DFT results

Rb2ZrI6 [Fm-3m] was studied in PET-MAD-S 1.6 (machine-learned potential), where its formation energy per atom equals -1.57 eV per atom.

InAt3 [C2/m] was studied in PET-MAD-S 1.6+D3(BJ) (machine-learned potential), where its mean atomic volume equals 40.2 Å³/atom.

Hf4N [Cmmm] was studied in TPSS, where its mean atomic volume equals 18.4 Å³/atom.

Sn2TiS2Se4 [P3m1] was studied in rVV10, where its mean atomic volume equals 24.6 Å³/atom.

Within AM05, CaMg [Pm-3m] (constrained to the CaZn lattice) (remark: without LO-TO splitting) is found to have a highest Γ-point phonon frequency of 279 cm-1.

Ca4PBiCl2 [P2/m] was studied in SevenNet-0+D3(BJ) (machine-learned potential), where its mean atomic volume equals 27.3 Å³/atom.

Within optB88-vdW, Pd8Te [I4/mmm] (remark: doubtful: it includes the strain energy of another functional's geometry) is found to have a formation energy per atom of -0.05 eV per atom.

Within Stillinger-Weber (force field), ordered Zn0.5Cd0.5S0.25Se0.5Te0.25 [P1] is found to have a transverse elastic wave velocity in the polycrystal of 2.417 km s⁻¹ and an elastic Debye temperature θD of 271.4 K.

AuAsS [Pnma] was studied in TM, where its average DOS within approximately ±0.4 eV of the Fermi level equals 0.123 states/eV per atom.

NaAgZnSiTe4 [I-4] was studied in DFT (LDA) (remark: doubtful), where its mh* (harmonic average over directions) equals 0.266 m0.

CaMnF6 [R-3] (under uniaxial strain of -4.5% in the [0001] direction) was studied in TM, where its magnetic moment equals 0.38 μB per atom.

MoNiGa [Imma] was studied in DFT-PBEsol, where its compression modulus equals 230 GPa.

V2NbMo [P4/mmm] was studied in MACE-MPA-0 (machine-learned potential), where its lowest optical phonon frequency at Γ (imaginary shown as negative) equals 119.7 cm-1.

Within r2SCAN+D4, GaB3N2Sb2 [Imm2] (remark: doubtful: it includes the strain energy of another functional's geometry) is found to have a formation energy per atom of 0.42 eV per atom.

GeAlSbSe [P3m1] was studied in HSE06+D3(BJ), where its formation energy per atom equals -0.32 eV per atom.

Within DFT-PBEsol, Rb2CrBr4 [I4/mmm] is found to have a mean atomic volume of 32.4 Å³/atom.

CrB-type VB [Cmcm] (under uniaxial strain of -2.4% in the [010] direction) was studied in WC (remark: without LO-TO splitting), where its highest Γ-point phonon frequency equals 798 cm-1.

BeCa3O4 [I-42m] was studied in DFT-r2SCAN (remark: doubtful), where its mh* (harmonic average over directions) equals 6.090 m0.

Within DFT-r2SCAN, ordered InP0.75As0.25 [P3m1] (+2.4% strain along [0001], no Poisson relaxation) is found to have a lowest optical phonon frequency at Γ (imaginary shown as negative) of 41.70 cm-1.

Cu5Sn [P2/m] was studied in DFT-PBEsol (remark: doubtful: it relaxed to a cell whose proportions differ from the given one's by over 8%), where its average DOS within approximately ±0.4 eV of the Fermi level equals 0.288 states/eV per atom.

RhPdCuAl [F-43m] (+2% isotropic strain within the (111) plane) was studied in PET-OMAD-S (machine-learned potential), where its strain energy equals 10.99 meV/atom and its mean in-plane stress σ∥ (positive = tensile) equals 6.556 GPa.

Within PET-OMAD-S (machine-learned potential), ScCuS2 [R-3m] is found to have a mean atomic volume of 21.1 Å³/atom. In experiments on ScCuS2 (P3m1), the volume is 18.40 Å³/atom (diffraction).

NiMoF6 [R-3] was studied in MACE-MPA-0 (machine-learned potential) (remark: without LO-TO splitting), where its highest Γ-point phonon frequency equals 584 cm-1.

Within DFT-PBEsol, In3AlP2 [Ibam] (on the lattice of Na3AlP2) (remark: without LO-TO splitting) is found to have a highest Γ-point phonon frequency of 396 cm-1.